1. Ba₃Zr₂S₇ (space group P4₂/mnm): rVV10 computed band gap 0.88 eV [expt.: band gap = 1.28 eV (single crystal, 295 K, photoluminescence peak)]
2. rock-salt NaBr (space group Fm-3m): r2SCANh (remark: without LO-TO splitting) maximum zone-center phonon frequency (no LO-TO splitting) 138 cm-1 [expt.: NaBr (Fm-3m): highest zone-centre phonon = 135 cm⁻¹ (film, far-infrared transmission)]
3. CrP₄ (space group C2/c): vdW-DF-cx cell parameter a 5.174 Å, b 10.684 Å, cell parameter along the c axis 5.651 Å, unit-cell angle β 110.18 degrees [expt.: a = 5.192, b = 10.761, c = 5.77 Å (powder X-ray diffraction, on the paper's own axes)]
4. clinopyroxene LiCrGe₂O₆ (space group P2₁/c): revPBE+D3 single-crystal elastic constant C33 167 GPa, single-crystal elastic constant C44 56.1 GPa, single-crystal elastic constant C66 63.4 GPa
5. Cs₂Hg₃I₈ (space group Cm): r²SCAN cohesive energy per atom 1.81 eV atom⁻¹
6. AuBe5-type ZrNi₅: rVV10 spin moment at the Zr site 0.02 μ_B, spin moment at the Ni site 0.28 μ_B
7. ThRh₃ (space group Pm-3m): PBE0 cell parameter a 4.088 Å [expt.: a = 4.139 Å (Cu3Au type)]
8. monoclinic CrCl₃: r2SCAN-L cell volume per atom 23.1 Å^3/atom [expt.: CrCl3 (P3212): volume = 22.60 Å³/atom (diffraction)]
9. sulvanite Cu₃NbSe₄ (space group P-43m): AM05 formation enthalpy -0.50 eV atom⁻¹
10. YbB₆ (space group Pm-3m): r²SCAN cell volume per atom 9.9 Å^3/atom
11. LiEuPSe₄ (space group Ama2): HSE06+D3 computed band gap 1.37 eV [expt.: band gap = 2.0 eV]
12. Ca12Al14O33 (space group I-4): r2SCAN+rVV10 cell volume per atom 14.4 Å^3/atom
13. KEuPSe4 (space group P21/m): rVV10 computed band gap 0.00 eV [expt.: optical gap = 1.88 eV (at an unstated temperature)]
14. CsCl-type NH₄Cl (space group P-43m): optB86b-vdW cell volume per atom 9.2 Å^3/atom
15. ilmenite NiTiO3 (space group R-3): BEEF-vdW formation enthalpy -2.10 eV atom⁻¹ [expt.: formation enthalpy = -1202.4 kJ/mol (298 K)]
16. Bi₆Cu₃S₁₀I (space group Pnma): RPBE cell volume per atom 26.1 Å^3/atom [expt.: volume = 23.98 Å³/atom (296 K, diffraction)]
17. pyrochlore La2Hf2O7 (space group Fd-3m): B3LYP (remark: without LO-TO splitting) maximum zone-center phonon frequency (no LO-TO splitting) 746 cm-1 [expt.: highest zone-centre phonon = 755 cm⁻¹ (pyrochlore, powder, highest Raman-active mode, F2g, Raman spectroscopy)]
18. rock-salt GdAs: HSE06+D3 spin moment at the Gd site 7.04 μ_B
19. cotunnite-type SrH2 (space group Pnma): RPBE formation enthalpy -0.46 eV atom⁻¹ [expt.: formation enthalpy = -176.8 kJ/mol (orthorhombic)]
20. B2 ScPt: PBE0 cell parameter a 3.287 Å [expt.: a = 3.268 Å]
21. MgTa2O6 (space group P42/mnm): HSEsol optical dielectric constant 4.40
22. Cs2TlAgBr6 (space group Fm-3m): HSE06 cell parameter a 11.183 Å [expt.: a = 11.08 Å]
23. NaVSi2O6 (space group C2/c): HSE06+D3 orientation-averaged shear modulus G 76.7 GPa, polycrystalline Young's modulus E 192 GPa, ν (polycrystalline) 0.252, single-crystal elastic constant C11 239 GPa, single-crystal elastic constant C12 97.4 GPa, single-crystal elastic constant C13 58.3 GPa
24. T′-phase Nd₂CuO₄: r2SCAN+D3 (remark: 4f levels left out) computed band gap 0.27 eV
25. trippkeite CuAs₂O₄: BLYP (remark: it relaxed far from the starting structure; in its own antiferromagnetic order) magnetization M 0.00 μB/atom [expt.: saturation moment per atom = 0.15 μB (tetragonal trippkeite (schafarzikite type), 1.85 K, SQUID magnetization)]
26. Na2Mg(CO3)2 (space group R-3): r2SCANh computed minimum direct band gap 6.43 eV
27. B2 MgAg (space group Pm-3m): r2SCAN0 bulk modulus B0 68 GPa [expt.: bulk modulus = 64.8 GPa (beta', single crystal, 350 K, from single-crystal elastic constants)]
28. YAG (Y₃Al₅O₁₂): r2SCANh (remark: the highest of several) νLO(Γ) 867 cm-1
29. PdIn (space group Pm-3m): PBE+D3 formation enthalpy -0.53 eV atom⁻¹ [expt.: formation enthalpy = -122.8 kJ/mol, or -0.6364 eV/atom (powder, 320 K, liquid-tin solution calorimetry)]
30. CsSmGeSe₄ (space group P2₁2₁2₁), geometry optimized at the r²SCAN+rVV10 level: PBE0 (remark: 4f levels left out) computed minimum direct band gap 3.31 eV [expt.: band gap = 2.2 eV]
31. rock-salt LaTe: PBE+D3 formation enthalpy -1.60 eV atom⁻¹ [expt.: formation enthalpy = -279.2 kJ/mol (298 K, Knudsen effusion mass spectrometry)]
32. orthorhombic GeS2 (space group Fdd2): GGA-PBEsol cell parameter a 11.580 Å, b 22.511 Å, cell parameter along the c axis 7.196 Å [expt.: a = 11.66, b = 22.34, c = 6.86 Å (diffraction, on the paper's own axes)]